| compound | space group | system | lab value | theory | remark | result |
|---|---|---|---|---|---|---|
| PdNi<sub>2</sub>InSb | P3m1 | - | - | HSE12s | - | theoretical VBM–CBM gap 0.00 eV |
| Ti<sub>3</sub>TaGe<sub>2</sub>Si<sub>6</sub> | C222 | neutral Si on the Ge site, 24-atom supercell, referenced to the pure elements | - | r²SCAN+SOC | doubtful: it includes the strain energy of another functional's geometry | defect formation enthalpy ΔH<sub>f</sub> -0.29 eV |
| (110)-oriented Hf<sub>3</sub>Pd<sub>5</sub> surface | P4/mmm | t<sub>film</sub> = 12.0 Å | - | r²SCAN+D3(BJ)-ATM | - | electron work function 4.17 eV |
| Zr<sub>3</sub>Ti<sub>2</sub>Zn | - | (110)-oriented film, ~9 Å thick | - | HSE06 hybrid DFT | - | theoretical VBM–CBM gap 0.00 eV |
| Ga<sub>4</sub>PAs<sub>3</sub> | P3m1 | neutral P on the Ga site (site 6 of 8), 48-site supercell | Ga4PAs3 (alloy, F-43m): band gap = 1.72 eV (film, photoluminescence) | HSE06 hybrid DFT | - | theoretical maximum bandgap in the neighbourhood of the Fermi energy 0.324 eV; theoretical energy of the lowest unoccupied state relative to the highest occupied state 0.324 eV; total spin moment m<sub>s</sub> of the cell 0.000 μB; maximum spin magnetic moment on a single atom 0.000 μB |
| (11-20)-oriented Pb<sub>4</sub>CdS<sub>3</sub>Se<sub>2</sub> surface | R3m | t<sub>film</sub> = 4.2 Å | - | HISS | - | theoretical VBM–CBM gap 2.78 eV |
| Co7NiSiGe3 | Pm | Ga substituting for Ge (site 3 of 3), 1 in 6 | - | MACE-MPA-0 (machine-learned potential) | - | ΔE<sub>sub</sub> 0.13 eV |
| RuBiAs | P21/c | (010) surface, 9.7 Å film | - | HSE06 hybrid DFT | - | theoretical VBM–CBM gap 0.00 eV |
| W<sub>3</sub>MoSe<sub>2</sub>Te<sub>6</sub> | P-6m2 | neutral Se on the Te site (site 1 of 3), 36-atom supercell, referenced to the pure elements | - | vdW-DF3-opt2 | doubtful: it includes the strain energy of another functional's geometry | defect formation enthalpy ΔH<sub>f</sub> -0.79 eV |
| Ti<sub>6</sub>Al<sub>2</sub>N | P-3m1 | neutral Ti on the Al site, 27-site supercell | - | r²SCAN+rVV10 | - | average DOS within approximately ±0.4 eV of the Fermi level 0.896 states/eV per atom |
| Mn2ZrWO8 | Cmmm | - | - | HSE06 hybrid DFT | not the ground state | V/N 11.6 A^3/atom |
| MoCo<sub>3</sub>Si<sub>5</sub> | I-4m2 | neutral interstitial Co, 36-atom supercell, referenced to the pure elements | - | SevenNet-l3i5 (machine-learned potential) | - | defect formation enthalpy ΔH<sub>f</sub> -0.86 eV |
| Li2Ba2PSb | P-6m2 | (11-20) surface, 7.0 Å film | - | DFT (PBEsol) | - | γ<sub>surf</sub> 0.73 J m-2 |
| LaRu2NiGa4 | R-3m | (10-10) surface, 4.8 Å film | - | HSE12s | - | electron work function 4.18 eV |
| Pd<sub>6</sub>NiAl<sub>2</sub> | - | (001)-oriented film, t<sub>film</sub> ≈ 12 Å, surface ∥ parent {110}_tet, In replacing the outermost Al | - | DFT (PBEsol) | - | avg. NN distance r<sub>NN</sub> 2.538 Å; thickness between the outermost atoms 10.64 Å; distance from a substituted site to the nearest host atom in the film 2.626 Å |
| (010)-oriented orthorhombic BeSiN<sub>2</sub> surface | - | t<sub>film</sub> = 11.5 Å | - | HSE06 hybrid DFT | - | γ<sub>surf</sub> 2.60 J m-2 |